dolomite CaMgC2O6 in #148 was studied in DFT-PBEsol, where its minimum optical phonon frequency ω_min at the Γ point (imaginary modes negative) equals 150.6 cm^-1, its average high-frequency dielectric constant equals 2.808, its directionally averaged long-wavelength refractive index equals 1.676 and its optical birefringence (extraordinary minus ordinary) equals -0.190. In experiments on it, the refractive index is 1.6 (dolomite, powder, at 589 nm, average over orientations) and the size of the birefringence is 0.179 (dolomite, single crystal, at 589 nm, maximum birefringence). rhombohedral Ag in #166 (pressurized to 2 GPa) was studied in DFT (LDA), where its computed E_gap equals 0.00 eV. In experiments on Ag (phase not stated) at ambient pressure, the band gap is 0 eV (a metal, no gap). Within DFT-PBEsol, cubic Cs2TiCl6 in #225 (remark: doubtful) is found to have an average volume per atom of 29.5 Å^3/atom. Measurements on it find a volume of 29.64 Å³/atom (diffraction). Within DFT-PBE, rhombohedral HgMnTe2 in #160 (keeping the CdMnTe2 lattice) is found to have a mean NN distance of 2.768 Å and a mean bond length between the Hg site and its 4 nearest neighbours of 2.865 Å.